Formula & Symmetry & System & Theory & Remark & Result & measured \\
\hline
chalcopyrite CdGeAs$_{2}$ & I$\bar{4}$2d, no. 122 & - & HSE06@PBE & - & computed energy gap 0.25 eV & band gap 0.53 eV \\
Co$_{2}$NiSi$_{6}$ & I4/mmm, no. 139 & +2% uniaxial strain along [100] & GGA-PBE & without LO-TO splitting & ω$_{max}$(Γ) 404 cm-1 & - \\
K2CO3 & P63/mmc & -1.5% uniaxial strain along [0001] & GGA-PBE & - & a-axis lattice constant 5.806 Å; cell length c 7.028 Å; theoretical density 2.237 g cm⁻³; ⟨d$_{NN}$⟩ 1.807 Å; d$_{min}$(K–first shell) 2.698 Å; first-shell K bond distance (max.) 2.927 Å & unstrained K2CO3 (P21/c): density 2.43 g/cm³ (298 K); unstrained K2CO3 (α, P63/mmc): a = 5.66 Å (773 K) \\
VN & P6$_{3}$mc, no. 186 & - & DFT-LDA & doubtful: it includes the strain energy of another functional's geometry & total energy with respect to the P63/mmc structure 384.5 meV atom⁻¹ & - \\
InGaZnO$_{4}$ & R3m, no. 160 & -1% uniaxial strain along [11-20] & PET-MAD-S 1.6 (machine-learned potential) & - & E(ε) − E(0) 0.607 meV atom⁻¹; uniaxial tensile stress (negative in compression) -1.688 GPa & - \\
β-quartz SiO$_{2}$ & - & +4.5% uniaxial strain along [1-100], other dimensions held & GGA-PBEsol & - & ⟨d$_{NN}$⟩ 1.641 Å; d$_{min}$(Si–first shell) 1.636 Å; first-shell Si bond distance (max.) 1.646 Å & - \\
Na2CdGeO4 & Pmm2 & - & GGA-PBE & - & volume 12.3 Å3/atom & - \\
Al$_{3}$InP$_{4}$ & Amm2, no. 38 & - & GGA-PBE & - & first-shell P bond distance (max.) 2.537 Å & - \\
TiC & P63mc & - & DFT-LDA & - & DOS(E$_{F}$) 0.134 states/eV per atom & - \\
TiWCo4 & F-43m & - & PET-OMat-S (machine-learned potential) & - & enthalpy of formation -0.13 eV atom⁻¹ & - \\
CsRbBr$_{2}$ & P4/mmm, no. 123 & on the lattice of CsRbCl2 & GGA-PBEsol & - & ⟨d$_{NN}$⟩ 3.456 Å; average Br-site bond length (8 nearest neighbors) 3.456 Å & - \\
AlVO$_{4}$ & Cmmm, no. 65 & - & LAK & - & electron effective mass 1.00 mₑ & - \\